First-principles data

We ran r²SCAN on BaTe3 [P-421m] (remark: doubtful) and found that its static relative permittivity is 20.6.
We ran rVV10 on CuAu-ordered CuAlSe2 [P-4m2] (-0.8% strain applied along the [110] axis) and found that its mean atomic volume is 21.9 Å^3/atom. In experiments on unstrained CuAlSe2 (I-42d), the volume is 21.54 Å³/atom (diffraction).
We ran PET-OMat-S (machine-learned potential) on NaAgSe [F-43m] and found that its mean atomic volume is 23.6 Å^3/atom.
When PdAl2 [I4/mmm] is calculated with RPA@r²SCAN, the E_form is -0.60 eV per atom.
When CeFeGe3 [I4mm] is calculated with LDA (remark: doubtful: the average over energy may be far from the value at the Fermi level itself, and can even change the other way), the density of states within about 0.2 eV of the Fermi energy is 1.214 states/eV per atom.
We ran SevenNet-l3i5 (machine-learned potential) on CaPb2SnTe4 [P2/m] and found that its E_form is -0.68 eV per atom.
When HfVC [Fmmm] is calculated with rev-vdW-DF2, the density of states within about 0.2 eV of the Fermi energy is 0.636 states/eV per atom.
When Rb2KTlCl4 [P2/m] (on the lattice of Rb2KTlBr4) is calculated with RS-DDH, the calculated E_gap is 6.88 eV.